HSE06+D3 predicts that C6H8I4Hg2N2 [P-1, triclinic] (external pressure of 2 GPa) has a theoretical band gap of 2.95 eV.
GGA-PBEsol gives Ti5Rh4Al [P4/mmm] a theoretical band gap of 0.00 eV.
DD-RSH-CAM gives C10H15N3O8 [P1, triclinic] (external pressure of 2 GPa) a theoretical band gap of 7.82 eV.
HSE predicts that D03-ordered triiron aluminide (-2% (111) biaxial strain) has a theoretical band gap of 0.00 eV. Experimentally, unstrained Fe3Al (Fm-3m) has a band gap of 0 eV (metallic, no gap).
r²SCAN gives ScLaOSe2 [P4/nmm, tetragonal] (in the unit cell of LaInOSe2) a theoretical band gap of 0.46 eV.
HSE gives cesium rubidium rhodium oxide (CsRb2RhO4) [I-4m2, tetragonal] a theoretical band gap of 1.31 eV.
HSE gives tantalum cadmium nitride (Ta3CdN) [Cmcm, orthorhombic] a theoretical band gap of 0.00 eV.
CAM-B3LYP predicts that ruthenium tetracarbonyl [Ibam, orthorhombic] has a theoretical band gap of 5.79 eV.
HSE06+D3 gives C4H5N3O2 [P1, triclinic] (under uniaxial strain of +3% in the [100] direction, other dimensions fixed) a theoretical band gap of 3.45 eV.
DD-r2SCANH predicts that yttrium scandium oxide (YScO4) [Cm, monoclinic] (-1% (001) biaxial strain) has a theoretical band gap of 6.25 eV.
HSE gives AuIn3P2Te2 [P-4m2] a theoretical band gap of 0.25 eV.
vdW-DF2 gives Ga2SnTe [I-42d] (+1.5% uniaxial strain along [100]) a theoretical band gap of 0.00 eV.
EV93 predicts that TaHfSi3C5 [Cm, monoclinic] has a theoretical band gap of 0.00 eV.
HSE predicts that the V-Au compound VAu2 [Cmcm, orthorhombic] (under uniaxial strain of -4.5% in the [100] direction, other dimensions fixed) (remark: doubtful) has a theoretical band gap of 0.00 eV.
LDA predicts that the Mn-Fe-Co-Ni compound MnFeCoNi [I-4m2, tetragonal] (external pressure of 12 GPa) has a theoretical band gap of 0.00 eV.
HSE gives alpha-V2O5 [Pmmn] (+1.5% shear strain between [010] and [001]) (remark: doubtful: it relaxed to a cell whose proportions differ from the given one's by over 8%) a theoretical band gap of 3.65 eV. As measured, unstrained V2O5 (Pmmn) has an optical gap of 2.31 eV (powder, diffuse reflectance).
HSEsol gives Ru5Ni [Cmmm] a theoretical band gap of 0.00 eV.
MS0 gives C32H34N2O2Se2 [P-1, triclinic] a theoretical band gap of 0.76 eV.
r²SCAN predicts that Ni2AgIn4 [R-3m] has a theoretical band gap of 0.00 eV.
HISS gives C34H44 [P-1] (at 0.5 GPa) a theoretical band gap of 2.30 eV.
HSE predicts that Lu2O2Cl5 [Cmmm, orthorhombic] (in the unit cell of U2O2Cl5) has a theoretical band gap of 0.00 eV.
GGA-PBEsol gives the Rh-Ru-Ni compound RhRu4Ni3 [P2/m, monoclinic] a theoretical band gap of 0.00 eV.
GFN1-xTB (tight binding) predicts that ordered Sn0.5Si0.5C7 [R3m, rhombohedral] has a theoretical band gap of 0.00 eV.
PBEsol+DMFT predicts that MoB [I41/amd] (at 4 GPa) has a theoretical band gap of 0.00 eV. Experimentally, MoB (α, I41/amd) at ambient pressure has a band gap of 0 eV (metallic, no gap).